First-principles data

## ReO3-type tungstia
DFT-PBEsol results
V/N: 13.8 Å3/atom
experiment: WO3 (P21/c): volume 13.24 Å³/atom (diffraction)

## InAl2B2BiSb4 (space group Imm2, orthorhombic)
PET-MAD-S 1.6 (machine-learned potential) results
V/N: 25.5 Å3/atom

## Ag2MgF8 (space group I422, tetragonal)
hybrid DFT (HSE06) results
calculated Eg^dir: 3.271 eV
median optical transition energy: 6.286 eV

## Ru3V (space group P63/mmc, hexagonal)
DFT (r2SCAN) results
heat of formation: -0.12 eV atom⁻¹

## Ca3SeTe2 (space group P-3m1, trigonal)
AM05 results
electron effective mass: 0.36 m₀

## hexagonal cadmium monosulfide, [0001]–[11-20] shear strain: +3%
DFT (r2SCAN) results
strain energy: 1.047 meV atom⁻¹
shear stress τ: 0.438 GPa

## PrNiSi (space group P4/nmm)
PBEsol+U results
remark: doubtful: the run may have ended in a false, metastable or unconverged electronic or spin state
D(E) averaged from about 0.2 eV below to about 0.2 eV above EF: 1.211 states/eV per atom
spin polarisation near the Fermi level: 57.94 %
maximum spin magnetic moment on a single atom: 2.370 μB

## Pb2NaYS4 (space group P2/m, monoclinic), in the unit cell of YNaSn2S4
hybrid DFT (HSE06) results
calculated Eg^dir: 1.901 eV

## InRh7 (space group Fm-3m, cubic)
r²SCAN+SOC results
V/N: 14.3 Å3/atom

## AlAgU (space group P63/mmc, hexagonal)
SevenNet-l3i5 (machine-learned potential) results
minimum optical phonon frequency ω_min at the Γ point (imaginary modes negative): 94.30 cm-1

## Sn2MgSrSe4 (space group Cmmm, orthorhombic), +1.5% (100) biaxial strain
DFT (LDA) results
strain energy: 3.786 meV atom⁻¹
average in-plane stress (tensile positive): 1.614 GPa

## BiCu2In2Sb (space group P-4m2, tetragonal)
DFT (r2SCAN) results
V/N: 23.0 Å3/atom

## La4PTe3 (space group R-3m, rhombohedral)
hybrid DFT (HSE06) results
remark: doubtful: it includes the strain energy of another functional's geometry
energy per atom referenced to the Cmmm structure: 9.02 meV atom⁻¹

## HfPd9Sn2 (space group P4/mmm)
PET-MAD-S 1.6 (machine-learned potential) results
heat of formation: -0.63 eV atom⁻¹

## 1T-niobium(IV) sulfide (space group P-3m1, trigonal)
r²SCAN+rVV10 results
calculated bandgap: 0.00 eV
experiment: NbS2 (P63/mmc): band gap 0 eV (a metal, no gap)

## ordered Ge0.5Si0.5O2 (space group Fdd2, orthorhombic), uniaxial [001] strain of +3%
DFT (r2SCAN) results
electron effective mass: 0.49 m₀

## Mg2HgZnS4 (space group I-42m), +0.75% shear strain between [100] and [001]
SCAN+rVV10 results
calculated Eg^dir: 2.079 eV

## Cu4Au (space group I4/mmm, tetragonal)
PET-MAD-S 1.6 (machine-learned potential) results
GH: 43.10 GPa
Young's modulus E in the Hill approximation: 116.9 GPa
elastic stiffness constant C11: 198.4 GPa
elastic stiffness constant C12: 99.35 GPa
elastic stiffness constant C13: 125.9 GPa
elastic stiffness constant C33: 136.4 GPa

## Cu3Rh2 (space group R-3m, rhombohedral)
DFT (r2SCAN) results
D(E) averaged from about 0.2 eV below to about 0.2 eV above EF: 0.841 states/eV per atom
GH: 88.52 GPa
Young's modulus E in the Hill approximation: 231.7 GPa
elastic stiffness constant C11: 362.4 GPa
elastic stiffness constant C12: 138.7 GPa
elastic stiffness constant C13: 121.8 GPa

## ordered Sn0.75Ge0.25 (space group I-42d, tetragonal), in the unit cell of InSn3
DFT (r2SCAN) results
D(E) averaged from about 0.2 eV below to about 0.2 eV above EF: 0.496 states/eV per atom

## Zn4SnO5 (space group Immm, orthorhombic)
BEEF-vdW results
D(E) averaged from about 0.2 eV below to about 0.2 eV above EF: 0.046 states/eV per atom

## SnV2O6 (space group P-31m, trigonal), spin-polarized, FM
hybrid DFT (HSE06) results
maximum spin magnetic moment on a single atom: 0.984 μB

## BeLi2SiTe4 (space group Ama2, orthorhombic)
SevenNet-0 (machine-learned potential) results
bulk modulus: 28 GPa

## VW2Si6 (space group Immm), -0.8% uniaxial strain along [100]
DFT (r2SCAN) results
a-axis length: 3.163 Å
unit-cell edge length b: 7.793 Å
unit-cell edge length c: 9.567 Å
density: 8.268 g/cm^3
average nearest-neighbor distance: 2.564 Å
shortest V nearest-neighbour distance: 2.560 Å